Calculated properties

BaO₆SrZr₂ (Fm3̄m, #225), lattice fixed to that of BaSrTi₂O₆ by PBEsol → mean distance to the nearest neighbour 2.132 Å, mean distance from the Zr site to its 6 nearest neighbours 1.969 Å
F₆NiPt (R3̄, #148) by PET-OMat-S (machine-learned potential) → elastic constant C44 42.84 GPa
C₅Hf₂NbTa₂ (R3̄m, #166), (0001) in-plane biaxial strain of -2% by SevenNet-l3i5 (machine-learned potential) → volume 12 Å³/atom
AuSi₃Sr (I4mm, #107), ε_biax = +2.25% in the (001) plane, all other strains zero by PBEsol (remark: doubtful) → energy relative to the unstrained cell 11.94 meV/atom
Sr2NF (R-3m) by PET-MAD-S 1.6 (machine-learned potential) → energy of formation -2.1 eV/atom
Sr3HfMn2O9 (P4mm), -1.5% biaxial strain in the (001) plane by PET-OMat-S (machine-learned potential) → volume 12 Å³/atom
KCoAlF6 (Imma) by r²SCAN → net moment 0.0 μB/atom
InN₅Sc₂Y₂ (I4mm, #107), (001) in-plane biaxial strain of -2% by PBE → volume 13 Å³/atom
WMoN2 (Pmm2) by PBEsol → volume 10 Å³/atom
AsNaZn (P4/nmm, #129), (001) in-plane biaxial strain of +2.25% by PBEsol → lowest optical phonon at the zone centre (negative if imaginary) 39.06 cm⁻¹
As₃Ga₆NPSb (Cm, #8), (010) in-plane biaxial strain of -1% by PBE → longest distance from As to its first shell of neighbours 2.474 Å, strain normal to the (010) plane 0.637 %
α-LiAlO2 (R-3m) by rigid-ion Morse (force field) → lowest optical phonon at the zone centre (negative if imaginary) 298.1 cm⁻¹
CsMnO₃Rb (Cmce, #64) by PBE+U → lattice constant a 6.093 Å, lattice constant b 12.24 Å, lattice constant c 14.16 Å
GeHfO₈TiZr (I4̄, #82) by TPSS (remark: doubtful: it includes the strain energy of another functional's geometry) → energy of formation -3.0 eV/atom
Ba₃HfO₉Ti₂ (Pmm2, #25) by WC (remark: doubtful) → hole mass (harmonic mean over directions) 1.232 m_e
InSe, two-dimensional crystal, uniaxial Δa/a0 = +1%, with a the shortest lattice vector by rSCAN → electron affinity 3.7 eV
LiAg3 (I4/mmm), +1.5% biaxial strain in the (001) plane, other dimensions held by PBEsol → mean distance to the nearest neighbour 2.856 Å, shortest distance from Ag to its first shell of neighbours 2.856 Å, longest distance from Ag to its first shell of neighbours 2.866 Å
AlInN₄Y₂ (P4̄m2, #115) by PBE → lattice constant a 3.736 Å, lattice constant c 8.721 Å, density 5.123 g/cm³, mean distance to the nearest neighbour 2.136 Å, shortest distance from Al to its first shell of neighbours 1.964 Å, longest distance from Al to its first shell of neighbours 1.964 Å
Ge₃Si₂Sn (I4̄m2, #119) by GFN1-xTB (tight binding) (remark: without LO-TO splitting) → top optical phonon 341 cm-1
SSeW, two-dimensional crystal, uniaxial Δa/a0 = +2%, with a the shortest lattice vector by r²SCAN → lattice constant a 3.314 Å, lattice constant b 5.588 Å, mean distance to the nearest neighbour 2.443 Å, height between the outermost atoms 3.413 Å, shortest distance from S to its first shell of neighbours 2.397 Å, longest distance from S to its first shell of neighbours 2.420 Å
MoW₄ (Fmmm, #69), (100) in-plane biaxial strain of -0.5% by EAM (force field) → volume 16 Å³/atom
Al₂CaGa₂ (C2/m, #12), lattice fixed to that of SrGa₂Al₂ by PBEsol → mean distance to the nearest neighbour 2.728 Å, mean distance from the Ca site to its 16 nearest neighbours 3.445 Å
Cd₂MgO₄Zn (Cm, #8), uniaxial strain ∥ [100]: -2.25%, transverse dimensions constant by PBEsol → calculated smallest direct gap 0.401 eV
Se₂Zr (P4₂/nmc, #137) by LDA → volume 23 Å³/atom
Cd4NiO5 (R-3m) by PBE+U → energy of formation -1.3 eV/atom
Ga₂N₇Y₅ (R3m, #160) by PET-OMat-S (machine-learned potential) → volume 17 Å³/atom
AuBSi (P63/mmc), on the lattice of AgBSi by PBEsol → mean distance to the nearest neighbour 2.264 Å, mean distance from the Au site to its 12 nearest neighbours 2.832 Å
cubic SrRuO3 (Pm-3m) by PBE (remark: not the ground state) → net moment 0.4 μB/atom; vs lab value: SrRuO3 (orthorhombic perovskite, Pnma): saturation moment per atom = 0.28 μB
L11 NiCu (R-3m) by MACE-MPA-0 (machine-learned potential) → energy of formation 0.0 eV/atom
Mg₃O₄Zn (Pm3̄m, #221) by WC → bulk modulus 165 GPa
GeSi₃ (Fmm2, #42), -1.5% [001] uniaxial strain by Tersoff (force field) (remark: without LO-TO splitting) → top optical phonon 554 cm-1; vs lab value: Si0.75Ge0.25 (diamond-type random alloy, Fd-3m): highest zone-centre phonon = 502 cm⁻¹ (film, 300 K, Raman scattering)
BaO₂Pd (P4/mmm, #123) by PBEsol (remark: doubtful) → density of states within about 0.4 eV of the Fermi level 0.480 states/eV per atom